crystal & space group & system & method & remark & volume [Å³/atom] & measured \\
\hline
Nb$_{3}$Ru & Fm$\bar{3}$m & under 15 GPa & SCAN & - & 16 & - \\
Pd$_{2}$Ag$_{2}$Al & I4/mmm & - & PBEsol & - & 15 & - \\
ScO$_{2}$ & P$\bar{1}$ & - & r²SCAN & - & 11 & - \\
YLuBiO$_{2}$ & I4mm & - & optPBE-vdW & - & 20 & - \\
LaI3 & Cmcm & - & HSE06+D3(BJ) & - & 37 & - \\
SrIn$_{2}$S$_{2}$Se$_{2}$ & Cccm & - & PET-MAD-S 1.6+D3(BJ) (machine-learned potential) & - & 27 & - \\
W$_{2}$Co$_{3}$Al & Cmmm & biaxially strained by -2.4% in the (001) plane & EAM (force field) & doubtful: it relaxed to a cell whose proportions differ from the given one's by over 8% & 14 & - \\
CuIn2 & Fm-3m & - & LDA & - & 20 & - \\
CdSiN$_{2}$ & R$\bar{3}$m & - & r²SCAN & - & 15 & - \\
CaGe$_{3}$S$_{4}$ & Pm & - & BEEF-vdW & - & 23 & - \\
WSi$_{2}$ & Fddd & - & MACE-MPA-0 (machine-learned potential) & - & 13 & WSi2 (I4/mmm): volume 13.48 Å³/atom (diffraction) \\
cubic perovskite CsCaBr3 & Pm-3m & +0.5% uniaxial strain along [001] & CHGNet 0.3.0 (machine-learned potential) & - & 39 & - \\
BaSrHgP$_{2}$ & Cmc2$_{1}$ & - & HSE06 & - & 28 & - \\
Ta & Im-3m & +1.2% uniaxial strain along [111] & AM05+SOC & - & 18 & unstrained Ta (Im-3m): volume 18.06 Å³/atom (diffraction) \\
SbGa3Se4Te2 & Cm & - & PET-MAD-S 1.6+D3(BJ) (machine-learned potential) & - & 29 & - \\
Ga$_{5}$N$_{4}$Sb & I$\bar{4}$m2 & - & HSE06 & - & 14 & - \\